DFT results

[DFT-PBEsol] xenotime-type LuPO4: Hill-averaged shear modulus GH = 72.13 GPa, Young's modulus (Voigt–Reuss–Hill average) = 187.7 GPa, elastic stiffness coefficient c11 = 293.8 GPa, elastic stiffness coefficient c12 = 32.74 GPa, elastic stiffness coefficient c13 = 104.1 GPa [measured: shear modulus 73.3 GPa (Hill average of elastic constants measured by Brillouin scattering), Young's modulus 192.1 GPa (Hill average of elastic constants measured by Brillouin scattering), C11 320 GPa (Brillouin scattering), C12 36 GPa (Brillouin scattering), C13 115 GPa (Brillouin scattering)]
[DFT-PBEsol] NiB (space group Cmcm): minimum optical phonon frequency ω_min at the Γ point (imaginary modes negative) = 207.8 cm-1, e-ph coupling constant = 0.224, electronic mean free path at T = 300 K = 11.66 nm
[DFT (r2SCAN)] TaSiC2 (space group P3m1): ab-plane ρ × λ = 14.30 10⁻¹⁶ Ω m², out-of-plane (c-axis) ρλ product = 14.98 10⁻¹⁶ Ω m²
[PW91] Al3NSb2 (space group I-4m2): density of electronic states g(E) within roughly 0.2 eV on either side of the Fermi level = 0.179 states/eV per atom
[DFT (r2SCAN)] Ti3W3Al2 (space group R32): density of electronic states g(E) within roughly 0.2 eV on either side of the Fermi level = 1.016 states/eV per atom, Hill-averaged shear modulus GH = 71.11 GPa, Young's modulus (Voigt–Reuss–Hill average) = 188.6 GPa, elastic stiffness coefficient c11 = 272.1 GPa, elastic stiffness coefficient c12 = 131.8 GPa, elastic stiffness coefficient c13 = 135.2 GPa
[DFT-PBEsol] BaPbO3 (space group R3m): theoretical density = 8.287 g/cc, average nearest-neighbor distance = 2.314 Å, cell parameter a = 6.060 Å, c-axis length = 7.420 Å, average distance from the Pb site to its 6 nearest neighbors = 2.142 Å [measured: BaPbO3 (perovskite, Pm-3m): density 8.3 g/cm³]
[DFT-PBEsol] InAlPAs (space group P3m1): minimum optical phonon frequency ω_min at the Γ point (imaginary modes negative) = 57.70 cm-1, orientation-averaged phonon thermal conductivity at 300 K = 30.43 W/m·K, κL perpendicular to c at 300 K = 32.13 W/m·K, κL,c(300 K) = 27.01 W/m·K, direction-averaged lattice contribution to the thermal conductivity at 300 K with every element isotopically pure = 30.50 W/m·K
[WC] LiIr (space group P-6m2): density of electronic states g(E) within roughly 0.2 eV on either side of the Fermi level = 0.636 states/eV per atom
[DFT (r2SCAN)] Tl2SiF6 (space group Fm-3m): directional harmonic mean hole mass ⟨1/mh*⟩⁻¹ = 1.187 mₑ
[DFT-PBEsol] alpha-Li2O, 8 GPa: cell parameter a = 4.463 Å, theoretical density = 2.232 g/cc, average nearest-neighbor distance = 1.933 Å, min. Li–1NN distance = 1.933 Å, maximum first-shell Li–neighbour separation r_max = 1.933 Å, volumetric change = -7.780 % [measured: Li2O (Fm-3m) at ambient pressure: density 2.013 g/cm³ (given as specific gravity); Li2O (antifluorite, Fm-3m) at ambient pressure: a = 4.628 Å]
[PET-OMat-S (machine-learned potential)] rorisite (CaFCl) (space group P4/nmm): orientation-averaged phonon thermal conductivity at 300 K = 2.470 W/m·K, κL perpendicular to c at 300 K = 3.022 W/m·K, κL,c(300 K) = 1.364 W/m·K, direction-averaged lattice contribution to the thermal conductivity at 300 K with every element isotopically pure = 2.485 W/m·K
[DFT (LDA)] B1 LiBr: V/N = 18.8 A^3/atom [measured: volume 20.81 Å³/atom (diffraction)]
[DFT-PBEsol] W2IrCu (space group Pmm2): density of electronic states g(E) within roughly 0.2 eV on either side of the Fermi level = 0.644 states/eV per atom, mean Fermi speed = 4.004 10⁵ m/s, Hill-averaged shear modulus GH = 121.5 GPa, Young's modulus (Voigt–Reuss–Hill average) = 322.1 GPa, direction-averaged ωp = 4.962 eV, ρ0λ averaged over transport directions = 9.733 10⁻¹⁶ Ω m²
[DFT (r2SCAN)] CdPd (space group P-6m2) (remark: without LO-TO splitting): ω_max(Γ) = 197 cm-1
[DFT-PBE] zinc-blende CdSe (space group F-43m): ΔHf = -0.63 eV per atom [measured: CdSe (hexagonal, P63mc): formation enthalpy -144.8 kJ/mol (298 K)]
[DFT (LDA)] Al3P2Sb (space group Imm2): V/N = 22.5 A^3/atom